crystal	space group	case	measured	theory	remark	result
As$_{4}$SiS$_{8}$	F$\bar{4}$3m	at 2 GPa	-	DD-PBE0	-	computed E$_{g}$ 1.47 eV
2H-gallium(III) phosphide	-	+0.75% biaxial strain in the (10-10) plane	GaP (P63mc): band gap 2.19 eV (nanostructure, film, 10 K, photoluminescence excitation)	M06-SX	-	computed E$_{g}$ 2.15 eV
ZrTiPt2Si2	P-4m2	-3% biaxial strain in the (001) plane	-	LMBJ	-	computed E$_{g}$ 1.06 eV
SrPb2SnO	P4/mmm	on the lattice of Ba2SrSnO	-	PBEsol	-	lowest ω$_{opt}$(Γ) (< 0 if imaginary) -145.0 cm⁻¹
ordered Rb$_{2}$Se$_{0.5}$Te$_{0.5}$	P4/mmm	on the lattice of K4SeTe	-	DD-r²SCANH	-	computed direct band gap 3.862 eV
BaO	P63mc	-	-	r2SCAN	-	volume per atom 24.4 Å³/atom
Zr$_{5}$Ga	P4/mmm	-	-	MS-PBEl	-	computed E$_{g}$ 0.00 eV
BaLuCu$_{2}$Ge$_{2}$	P$\bar{3}$m1	-	-	PET-OMat-S (machine-learned potential)	-	stiffness matrix element C44 30.04 GPa; Hill-averaged Poisson ratio 0.249; speed of sound (longitudinal, polycrystalline) 3.937 km s⁻¹; transverse elastic wave velocity in the polycrystal 2.277 km s⁻¹; Debye characteristic temperature from elastic data 269.1 K
MgGa$_{2}$GeN$_{4}$	Pm	-	-	r²SCAN0	-	computed E$_{g}$ 3.89 eV
α-lead monoxide	P4/nmm	-3% uniaxial strain along [001]	unstrained PbO (P4/nmm): volume 19.64 Å³/atom (diffraction)	r²SCAN+rVV10	-	volume per atom 19.4 Å³/atom
Sc$_{2}$ZrPdPt$_{2}$	C2/c	-	-	SevenNet-0 (machine-learned potential)	-	volume per atom 19.4 Å³/atom
CaLa$_{2}$InN	P4/mmm	-	-	PBEsol	-	resistivity ρ at 300 K 78.3 μΩ cm
CsNaPdO2	C2/m	-	-	MACE-MPA-0 (machine-learned potential)	-	volume per atom 20.7 Å³/atom
PdAuNiSn	P3m1	-	-	SCAN	-	E$_{form}$ -0.08 eV per atom
zirconium(IV) selenide	R3m	-	-	LDA	-	density of electronic states g(E) within roughly 0.2 eV on either side of the Fermi level 0.617 states/eV per atom; avg. Fermi velocity v$_{F}$ 1.868 10⁵ m/s
MgZn$_{2}$SeTe$_{2}$	P3m1	-	-	PBEsol	-	E$_{form}$ -0.58 eV per atom
ordered Sn$_{0.5}$Ge$_{0.5}$S$_{0.25}$Te$_{0.25}$Se$_{0.5}$	Pm	-	-	rVV10	-	volume per atom 27.6 Å³/atom
SrSnP$_{2}$O$_{8}$	P$\bar{3}$	-	SrSnP2O8 (C2/c): density 4.146 g/cm³ (single crystal, 298 K, X-ray density, single-crystal X-ray diffraction)	PBEsol	-	mass density 4.306 g/cm^3; average nearest-neighbour interatomic distance 1.689 Å; a 4.867 Å; cell length c 7.449 Å; average distance from the Sn site to its 6 nearest neighbors 2.038 Å
Au$_{3}$Ag$_{2}$	C2/m	+1.2% biaxial strain in the (001) plane	-	r2SCAN	-	density of electronic states g(E) within roughly 0.2 eV on either side of the Fermi level 0.251 states/eV per atom; energy relative to the unstrained structure 1.594 meV/atom; ⟨σ$_{∥}$⟩ (tension positive) 1.201 GPa
NbIrPb	F$\bar{4}$3m	on the lattice of NbIrSn	-	HSE12s	-	computed E$_{g}$ 1.46 eV
ordered Ge$_{0.5}$Sn$_{0.5}$TaC	I$\bar{4}$m2	-	-	PET-OMat-S (machine-learned potential)	without LO-TO splitting	highest Γ-point phonon frequency 625 cm⁻¹
cobalt disilicide	I4/mcm	at 3 GPa	-	HSE06	-	computed E$_{g}$ 0.00 eV
dibarium germanate	Fddd	-	-	PBEsol	-	average electron effective mass 0.39 m_0
In$_{2}$Al$_{4}$P$_{5}$As	P3m1	-	-	SevenNet-0 (machine-learned potential)	-	bulk modulus B$_{0}$ 71 GPa
ordered In$_{0.8}$Ga$_{0.2}$N	C2/m	on the lattice of Sc4GaN5	In0.8Ga0.2N (alloy, P63mc): band gap 0.98 eV (film, 10 K, photoluminescence)	r2SCAN	-	computed direct band gap 1.545 eV
LiAlPb$_{2}$O$_{6}$	R3	-	-	AM05	-	volume per atom 11.7 Å³/atom
LaHTe$_{2}$	P2$_{1}$/m	-	-	SevenNet-0 (machine-learned potential)	doubtful: it relaxed to a cell whose proportions differ from the given one's by over 8%	polycrystalline shear modulus in the Voigt-Reuss-Hill approximation 9.17 GPa; VRH Young's modulus 24.77 GPa; Hill-averaged Poisson ratio 0.352; speed of sound (longitudinal, polycrystalline) 2.774 km s⁻¹; transverse elastic wave velocity in the polycrystal 1.327 km s⁻¹; Debye characteristic temperature from elastic data 140.7 K
Al$_{3}$NPAs	P3m1	-1% uniaxial strain along [1-100]	-	r²SCAN+D4	-	volume per atom 17.4 Å³/atom
ZnPbP2	I-42d	+1% biaxial strain in the (001) plane	-	HISS	-	volume per atom 23.7 Å³/atom
alpha-tin(II) sulfide	Pnma	-	-	MACE-MPA-0 (machine-learned potential)	-	lowest ω$_{opt}$(Γ) (< 0 if imaginary) 28.26 cm⁻¹
β-zirconium(IV) molybdate	-	-1.6% uniaxial strain along [010]	-	r2SCAN	-	energy relative to the unstrained structure 0.659 meV/atom; uniaxial normal stress (compression negative) -1.026 GPa
MnFeB$_{2}$	Amm2	+4.5% biaxial strain in the (001) plane	-	PBEsol+SOC	-	density of electronic states g(E) within roughly 0.2 eV on either side of the Fermi level 0.626 states/eV per atom; largest on-site spin moment 2.098 μ_B; maximum absolute m$_{orb}$ over all atomic sites 0.034 μ_B